First-principles data

When CeFeGe3 (space group I4mm) (-1% uniaxial strain along [001]) is calculated with HSE06, the cell volume per atom is 17 A^3/atom. We ran r2SCAN on Ta2BP (space group P63/mmc) and found that its cell volume per atom is 14 A^3/atom. When magnesium telluride (space group F-43m) (+2.4% uniaxial strain along [110]) is calculated with PBEsol, the cell volume per atom is 34 A^3/atom. When unstrained MgTe (P63mc) is measured, the volume is 33.00 Å³/atom (diffraction). When ZnAl4As4S (space group R3m) is calculated with AM05, the cell volume per atom is 22 A^3/atom. We ran HSE06 on stannite-type Cu2ZnSiTe4 and found that its cell volume per atom is 27 A^3/atom. When InB4P5 (space group R3m) is calculated with HSE06, the cell volume per atom is 14 A^3/atom. When NaBaAgPbSe4 (space group I-4) is calculated with PBEsol, the cell volume per atom is 29 A^3/atom. When HfZrSe2Te2 (space group C2/m) (-1.6% biaxial strain in the (100) plane) is calculated with rVV10, the cell volume per atom is 28 A^3/atom. We ran r2SCAN+D3(BJ)-ATM on Ag2ZnSiS4 (space group I-4) (+0.8% uniaxial strain along [110]) and found that its cell volume per atom is 21 A^3/atom. When HfTi2MoN4 (space group P3m1) is calculated with PBEsol, the cell volume per atom is 10 A^3/atom. When Mg4Cu4Sn3Sb (space group P-43m) is calculated with PBEsol, the cell volume per atom is 19 A^3/atom. We ran MACE-MPA-0 (machine-learned potential) on Ba2Lu2O5 (space group Ima2) and found that its cell volume per atom is 18 A^3/atom. We ran PBEsol on CdBe3S3Se (space group Pmm2) (+3% uniaxial strain along [100]) and found that its cell volume per atom is 17 A^3/atom. When YRuRh2C (space group P4/mmm) is calculated with PBEsol, the cell volume per atom is 14 A^3/atom. When Be2CuGaS4 (space group I-42m) is calculated with PET-MAD-S 1.6 (machine-learned potential), the cell volume per atom is 16 A^3/atom. When ZrCuSi2 (space group P4/nmm) is calculated with HSE06, the cell volume per atom is 15 A^3/atom. We ran r2SCAN+D3(BJ) on trigonal selenium (+1.5% biaxial strain in the (0001) plane) and found that its cell volume per atom is 28 A^3/atom. In experiments on unstrained Se (P3121), the volume is 26.10 Å³/atom (diffraction). When SnGe5C2 (space group R3m) (-1.5% biaxial strain in the (0001) plane) is calculated with GFN1-xTB (tight binding), the cell volume per atom is 19 A^3/atom. We ran LDA on InGaAl2Sb4 (space group Amm2) and found that its cell volume per atom is 29 A^3/atom. We ran r2SCAN on CsTaOBr4 (space group C2) and found that its cell volume per atom is 31 A^3/atom. We ran LC-ωPBE on In2GaAlP3Sb (space group Cm) and found that its cell volume per atom is 24 A^3/atom. We ran r2SCAN+rVV10 on GeBi2Te4 (space group R-3m) (+1.5% uniaxial strain along [1-100]) and found that its cell volume per atom is 33 A^3/atom. In experiments on unstrained GeBi2Te4 (R-3m), the volume is 29.61 Å³/atom (diffraction). When Na3In3SeS5 (space group P31m) (at 0.5 GPa) is calculated with HSE06, the cell volume per atom is 21 A^3/atom. We ran HSE06 on manganese disilicide (space group P6422) and found that its cell volume per atom is 11 A^3/atom. When SnGeBi2Te5 (space group R3m) is calculated with r2SCAN+rVV10, the cell volume per atom is 33 A^3/atom. When ordered In0.75Al0.25As (space group I-42m) is calculated with LDA, the cell volume per atom is 26 A^3/atom. When HgPb3STe3 (space group R3m) is calculated with PET-OMAD-S+D3(BJ) (machine-learned potential), the cell volume per atom is 38 A^3/atom. When Mn3Pt (space group Pm-3m) is calculated with PET-OMat-S (machine-learned potential), the cell volume per atom is 13 A^3/atom. When MoPt2-type WPt2 (-2.25% uniaxial strain along [100]) is calculated with EAM (force field), the cell volume per atom is 16 A^3/atom. We ran r2SCAN on Ag2SnGeAs2 (space group P1) and found that its cell volume per atom is 24 A^3/atom. We ran r2SCAN+rVV10 on A15 V3Ni and found that its cell volume per atom is 12 A^3/atom. When fct CoPt (+2% uniaxial strain along [001]) is calculated with TM, the cell volume per atom is 13 A^3/atom. Experiment gives unstrained CoPt (P4/mmm) a volume of 13.34 Å³/atom (diffraction).